crystal & space group & theory & result & measured \\
\hline
HoPt3 & Pm-3m & optB88-vdW & unit-cell parameter a 4.111 Å & a = 4.064 Å (X-ray powder diffraction) \\
Bi2MnTe4 (manganese bismuth telluride) & R-3m & r2SCAN0 & calculated direct band gap 2.12 eV & band gap = 0.17 eV (single crystal, 30 K, infrared interband onset) \\
orthorhombic yttrium barium copper oxide & - & DFT (LDA) & elastic stiffness constant C33 200 GPa; elastic stiffness constant C44 61.4 GPa; elastic stiffness constant C66 98.2 GPa & - \\
spinel iron orthogermanate & - & MS2 & formation enthalpy -1.43 eV atom⁻¹ & - \\
filled skutterudite LaOs4Sb12 & - & r2SCAN+D3 & net spin moment 0.00 μ_B/atom & - \\
BaGa4Se7 (BGSe) & Pc & optB88-vdW & volume 27.0 Å³/atom & volume = 26.01 Å³/atom (93 K, diffraction) \\
goslarite (ZnSO4·7H2O) & - & PBE+D3 & elastic stiffness constant C33 37.7 GPa; elastic stiffness constant C44 12.6 GPa; elastic stiffness constant C66 19.2 GPa & - \\
SmPd2Al3 & P6/mmm & vdW-DF-cx & unit-cell parameter a 5.388 Å; lattice parameter c 4.209 Å & a = 5.397, c = 4.199 Å (single crystal, 20 K, single-crystal neutron diffraction) \\